Calculated properties

Crystal, Space group, System, experiment, Functional, Remark, Result
tetragonal Mg2CuScSe4, I-4, at 6 GPa, -, HSE06 hybrid DFT, -, unit cell dimension a 5.736 Å; length of lattice vector c 11.31 Å; volumetric mass density 4.221 g/cm3; avg. NN distance rNN 2.433 Å; Sc-site bond length averaged over the 4 nearest neighbours 2.516 Å
Cr3Si-type Mo3Pt, -, -1% (001) biaxial strain, unstrained Mo3Pt (Pm-3n): volume = 15.50 Å³/atom (diffraction), MACE-MPA-0 (machine-learned potential), -, volume 15.6 A^3/atom
cubic Ba4Co, Pm-3m, -, -, HSE06 hybrid DFT, -, theoretical band-gap energy 0.00 eV
monoclinic BiInSb2Te6, C2, ordered C2 structure with 54% unlike-atom pairs, -, DFT-LDA, doubtful: it includes the strain energy of another functional's geometry, energy relative to the Imm2 ordering with 67% unlike pairs -1.350 meV atom⁻¹
tetragonal Pb2SnZnTe4, P4/mmm, at 4 GPa, -, r2SCAN meta-GGA, -, volume 29.4 A^3/atom
rhombohedral Hf3NbC2N2, R3m, -, -, PET-OMat-S (machine-learned potential), -, B0 247 GPa
In4BiAs2, P1, -, -, PET-OMat-S (machine-learned potential), -, volume 29.9 A^3/atom
orthorhombic Ti2BiSb3, Fmm2, "+1% (001) biaxial strain, out-of-plane dimension fixed", -, vdW-DF, -, electronic DOS in a window of about ±0.2 eV centered on the Fermi energy 0.441 states/eV per atom; strain energy per atom 2.433 meV atom⁻¹; mean biaxial stress (tension positive) 1.514 GPa